NbVF6 (I4/m) was studied in DFT (PBE), where its volume equals 16 Å³ per atom. Within DFT (PBE), Al1 K1 S2 (C2) (spin-paired calculation) is found to have a volume of 26 Å³ per atom. ScAuGa (P-62m) was studied in r2SCAN meta-GGA, where its density equals 9.48 g/cm³, its cohesive energy equals 4.23 eV/atom and its states at Fermi level equals 0.22 per eV per atom. Within r2SCAN meta-GGA, Co8 Fe5 Si3 (Pm-3m) is found to have a largest atomic moment of 3.19 μB, a magnetisation of 1.81 T, a size of the spin polarisation at Fermi level of 22 % and a lead of parallel spins over the best other order of 107 meV per magnetic atom. When Nb2O5 (P2/m) is measured, the shear modulus is 58.5 GPa (polycrystal, 295 K, sonic resonance). When Nb2O5 (phase not stated) is measured, the Young's modulus is 150 GPa (ceramic, 293 K, hot pressed, approximate value). Within r²SCAN+rVV10, R-niobium pentoxide is found to have a shear modulus of 55 GPa and a Young's modulus of 149 GPa. Within r²SCAN+rVV10, KH2PO4 (Fdd2) is found to have a magnetic moment of 0.0 μB per atom. Pd1 Si1 Zr1 (Pnma) was studied in DFT (PBE), where its magnetic moment equals 0.0 μB per atom. As measured, Mn2O3 (ζ, perovskite, P-1) has a band gap of 0.45 eV (direct). manganese(III) oxide (C2/c) was studied in r²SCAN+U, where its theoretical least direct gap equals 0.09 eV. Within r²SCAN with spin-orbit coupling, Cl1 I1 Pd1 (Pca2_1) is found to have a valley splitting of the valence edge in r2SCAN of 0.000 meV. Within r2SCAN meta-GGA, B2 Co2 La1 (I4/mmm) is found to have a shear modulus of 87 GPa and a Young's modulus of 218 GPa. Within r2SCAN meta-GGA, Sr2AgZn2P3 (P63mc) is found to have a formation energy of -0.7 eV per atom. Within HSE06 hybrid DFT, Mn2 O6 Ru1 Ti1 (R3) is found to have a formation energy of -2.1 eV per atom. Li6 Si1 Zn2 (P-3m1) was studied in DFT (PBE), where its density equals 2.48 g/cm³, its cohesive energy equals 2.04 eV/atom and its states at Fermi level equals 0.34 per eV per atom. the In1 Mg1 Sc1 (100) surface (Cmmm) was studied in r2SCAN meta-GGA, where its surface energy equals 1.1 J/m². Within r²SCAN+rVV10, Li1 O2 Rb5 S1 (P4/mmm) is found to have a density of 3.10 g/cm³, an energy above competing phases of 39 meV/atom and a cohesive energy of 2.88 eV/atom. Within r2SCAN meta-GGA, K3YIr2O9 (P-3m1) is found to have a largest atomic moment of 0.87 μB and a magnetisation of 0.00 T. Within r2SCAN meta-GGA, TcN (R3m) is found to have a formation energy of -0.1 eV per atom. Na3 O4 Rb1 Si1 (C2/c) was studied in r2SCAN meta-GGA, where its density equals 3.27 g/cm³, its energy above competing phases equals 3 meV/atom and its cohesive energy equals 4.47 eV/atom. Within HSE06 hybrid DFT, Ag2 Ba1 O2 (I4_1/amd) is found to have a theoretical band gap of 3.1 eV. TlTi5Te3 (Cm) was studied in DFT (PBEsol), where its volume equals 21 Å³ per atom. Within r2SCAN meta-GGA, Be2 C2 Cr1 (P6_3/mmc) is found to have a magnetic moment of 0.0 μB per atom. Within r²SCAN+rVV10, Cl1 Fe1 H1 O1 (P6_3mc) is found to have a largest atomic moment of 3.36 μB, a magnetisation of 0.00 T and a lead of parallel spins over the best other order of -2 meV per magnetic atom. Within r²SCAN+rVV10, Au1 S2 Tl1 (Pmmm) is found to have a formation energy of -0.2 eV per atom. Within DFT (PBE), LaMo6Se6S2 (R-3) is found to have a magnetic moment of 0.0 μB per atom. K2Ti5O8N2 (C2/m) was studied in r²SCAN+rVV10, where its formation energy equals -2.8 eV per atom. Within PBEsol+DMFT at 600 K with J = 0.65 eV, infinite-layer SrFeO2 (P4/mmm) (j: 0.65, double counting: following, kelvin: 600) is found to have a magnetic ions' share of the states at the poorer edge of the gap by DMFT, taken as 0 if there is no gap or a wide band sets it of 60 %. Within r2SCAN meta-GGA, Ba3 Nb5 O10 (I4mm) is found to have a magnetic moment of 0.0 μB per atom. Within HSE06 hybrid DFT, Ba1 N4 P2 (Imm2) is found to have a theoretical band gap of 5.1 eV. K1 Pt2 Te2 (I4/mmm) was studied in DFT (PBE), where its density equals 8.47 g/cm³, its energy above competing phases equals 229 meV/atom, its cohesive energy equals 3.69 eV/atom and its states at Fermi level equals 0.77 per eV per atom. Measurements on C (diamond, Fd-3m) find a formation enthalpy of 0.45 kcal/mol (298.16 K, relative to graphite). Within r²SCAN+D3, rhombohedral graphite (carbon) is found to have a formation energy of 0.0 eV per atom. Experimentally, GeTe2 (amorphous) has an optical gap of 0.85 eV (film, as-deposited, 100 nm thick, Tauc plot). GeTe2 (Ibam) was studied in HSE06 hybrid DFT, where its theoretical band gap equals 0.0 eV. Within r2SCAN meta-GGA, Al1 B1 Ba1 O4 (Pna2_1) is found to have a formation energy of -3.1 eV per atom.